DFT results

CdS2Zn in P3m1 was studied in PBEsol, where its calculated Eg^dir equals 1.298 eV.

Within HSE06@PBE, a sheet of BiSb3Se3Te3 (-1.2% biaxial strain in its plane) is found to have a calculated Eg^dir of 1.330 eV.

Within GW (G₀W₀@PBE), Mo2S3Se in P21/m is found to have a calculated Eg^dir of 1.799 eV.

In3AlN4 in Pc was studied in HSE03, where its calculated Eg^dir equals 1.288 eV.

Within revPBE+D3(BJ), zincblende zinc telluride (+1.2% biaxial strain in the (001) plane) is found to have a calculated Eg^dir of 1.397 eV. When unstrained ZnTe (F-43m) is measured, the band gap is 2.26 eV.

Within HSE06@PBE, cadmoselite (cadmium(II) selenide) is found to have a calculated Eg^dir of 1.517 eV. As measured, CdSe (P63mc) has a band gap of 1.7 eV (300 K).

CaInN2Tl in Cm was studied in PW91, where its calculated Eg^dir equals 0.378 eV.

K2NbO6Ta in P4mm (-0.75% uniaxial strain along [100]) was studied in HSE06@PBE, where its calculated Eg^dir equals 4.308 eV.

Within HSE06, As2Ge2STe4 in R3m (+1% biaxial strain in the (0001) plane) is found to have a calculated Eg^dir of 0.671 eV.

Within HSEsol, AsGaInP in R3m is found to have a calculated Eg^dir of 0.616 eV.

lithium metatantalate in Amm2 was studied in HSE06, where its calculated Eg^dir equals 5.135 eV. When LiTaO3 (R3c) is measured, the smallest direct gap is 4.9 eV (298 K).

Within GFN1-xTB (tight binding), AsB6N5 in Cm (at 8 GPa) is found to have a calculated Eg^dir of 2.463 eV.

Within HSE06@PBE, AlAs2Ga in R3m (on the lattice of GaAlP2) is found to have a calculated Eg^dir of 2.201 eV.

Ag2ZnHgAs2S6 in P1 (on the lattice of Ag2CdHgAs2S6) was studied in HSE06@PBE, where its calculated Eg^dir equals 2.535 eV.

Within HSE06@PBE, wurtzite BeS in P63mc (at 5 GPa) is found to have a calculated Eg^dir of 6.278 eV.

Within LDA, anatase hafnium(IV) oxide is found to have a calculated Eg^dir of 4.547 eV. In the lab, HfO2 (monoclinic, P21/c) shows a smallest direct gap of 5.61 eV (powder, 300 K, diffuse reflectance).

MoS2Te2W in P3m1 (+3% biaxial strain in the (0001) plane) was studied in HSE06@PBE, where its calculated Eg^dir equals 1.645 eV.

Within r2SCAN, wurtzite cadmium(II) telluride is found to have a calculated Eg^dir of 1.298 eV. Measurements on CdTe (wurtzite, P63mc) find a band gap of 1.53 eV (nanostructure, micro-photoluminescence).

alpha-gallium sesquioxide (-1% biaxial strain in the (0001) plane) was studied in LDA, where its calculated Eg^dir equals 2.557 eV. In the lab, unstrained Ga2O3 (α (corundum), R-3c) shows a smallest direct gap of 5.3 eV.

Within PBE, zirconium orthogermanate in Pmn21 (+3% biaxial strain in the (100) plane) is found to have a calculated Eg^dir of 1.500 eV.

Within LDA, B3InN2P2 in Imm2 is found to have a calculated Eg^dir of 0.814 eV.

Within LDA, Hf3O8Sn in Pmm2 is found to have a calculated Eg^dir of 2.548 eV.

CdMg2SeTe2 in P3m1 was studied in r2SCAN, where its calculated Eg^dir equals 1.682 eV.

Within HSE06+D3(BJ), cubic perovskite CsF3Hg (+2% biaxial strain in the (001) plane) is found to have a calculated Eg^dir of 4.295 eV.